Computed values

Compound, Space group, System, Functional, Remark, Result, observed
Ti3PtS8, R-3m, +4.5% biaxial strain in the (0001) plane, HSE06+D3, -, calculated minimum vertical band gap 1.161 eV; strain-induced change in total energy 33.54 meV per atom; average in-plane stress (σxx + σyy)/2 (tensile > 0) 5.914 GPa, -
CaPbSn₂O₆, Pmm2, P = 6 GPa, HSE06@PBE, -, calculated minimum vertical band gap 4.588 eV, -
Sc₂S₃, Fddd, P = 0.5 GPa, r²SCAN+D3(BJ), -, calculated minimum vertical band gap 1.303 eV, Sc2S3 (Fddd) at ambient pressure: band gap 2.8 eV
La₃Cu₃Sb₄, I4̄3d, +1.5% biaxial strain parallel to (110), vdW-DF2, -, calculated minimum vertical band gap 0.360 eV, -
V₄Co₅Sb₅, I4̄, -, OFR2, -, calculated minimum vertical band gap 1.051 eV, -
Pb2Hg3SSe4, R3m, -, BEEF-vdW, "doubtful: the cells may differ in a second way, such as a distortion that only some of them made, so their differences needn't come from the stated change", calculated minimum vertical band gap 0.631 eV, -
rhombohedral double perovskite Ba₂BiSbO₆, -, -, DD-PBE0, -, calculated minimum vertical band gap 4.182 eV, -
AgH₄C₂N₃S₂, P2₁/c, -, vdW-DF3-opt1, -, calculated minimum vertical band gap 2.393 eV, -
C4H8N10O8, P-1, -1.6% biaxial strain in the (010) plane, HSE06+D3(BJ), -, calculated minimum vertical band gap 3.757 eV, -
ZrTeHI, R3m, -, HSE06+D3(BJ), -, calculated minimum vertical band gap 2.434 eV; hole effective mass mh* harmonically averaged over directions 0.539 m₀, -
Sc2O3, R-3c, -, TPSS, -, calculated minimum vertical band gap 4.610 eV, "Sc2O3 (bixbyite, Ia-3): band gap 6.3 eV"
RbMgAuTe2, I-4m2, -, HSE06, -, calculated minimum vertical band gap 1.651 eV, -
C₆H₁₆ClIN₂Zn, C2/c, -, r²SCAN+D4, -, calculated minimum vertical band gap 5.189 eV, -
Sr₂Ta₂O₇, Cmc2₁, -, r²SCAN, -, calculated minimum vertical band gap 3.433 eV, Sr2Ta2O7 (Cmcm): band gap 4.6 eV
C₉H₉ClN₂O₂, P1̄, +1.6% biaxial strain parallel to (001), LDA, -, calculated minimum vertical band gap 2.452 eV, -
Sr6SnO8, Fm-3m, -, B1WC, -, calculated minimum vertical band gap 4.017 eV, -
6H-ZnS, P63mc, -, HSE06, -, calculated minimum vertical band gap 3.334 eV, band gap 3.84 eV (6H)
Sb₂STe₂, P2/m, -1% axial strain in the [010] direction, r²SCAN+D3(BJ), -, calculated minimum vertical band gap 0.412 eV, -
InS, Pnnm, sheared by +3% between the [010] and [001] axes, HSE06, -, calculated minimum vertical band gap 2.539 eV, "unstrained InS (orthorhombic, Pnnm): smallest direct gap 2.58 eV (single crystal, 10 K, optical absorption)"
C₅H₆N₂O₄, P1̄, -, r²SCAN+D3(BJ), -, calculated minimum vertical band gap 3.611 eV, -
TaNb₃O₈F₄, Pmm2, -, HSEsol, -, calculated minimum vertical band gap 3.397 eV, -
Al₇PAs₆, R3m, -, HSE06+D3(BJ), -, calculated minimum vertical band gap 2.854 eV, -
KAgPtF₆, P312, -, OFR2, -, calculated minimum vertical band gap 2.174 eV, -
MoO3, Cmcm, -1% uniaxial strain along [010], HSE06, -, calculated minimum vertical band gap 1.922 eV, "MoO3 (orthorhombic alpha-MoO3, Pnma): smallest direct gap 3.2 eV (nanostructure, diffuse reflectance spectroscopy)"
fluorite-type SnO₂, -, -, HSE06, doubtful: two programs disagree under PBEsol, calculated minimum vertical band gap 3.304 eV, SnO2 (P42/mnm): band gap 3.7 eV (n-type)
Ca₂TaN₃, C2/m, -, HSE06, -, calculated minimum vertical band gap 2.372 eV, -
Ca₂PbO₄, I4/mmm, in the Ca₂ZrO₄ lattice, GW (G₀W₀@r²SCAN), -, calculated minimum vertical band gap 3.470 eV, -
Mo₂O₂ICl₇, P1, P = 2 GPa, HSE06, -, calculated minimum vertical band gap 1.176 eV, -
C₂H₄N₂O₂, P2₁/c, -, HSE06+D3(BJ), -, calculated minimum vertical band gap 4.847 eV; hole effective mass mh* harmonically averaged over directions 2.516 m₀, -
HfSiO4, I41/amd, +1% uniaxial strain along [001], GLLB-SC, -, calculated minimum vertical band gap 8.984 eV, -
Cl, Cmce, P = 3 GPa, r²SCAN, -, calculated minimum vertical band gap 2.955 eV, -
Cu4Hg2SiGeS4Se4, P1, at 8 GPa, OFR2, -, calculated minimum vertical band gap 0.336 eV, -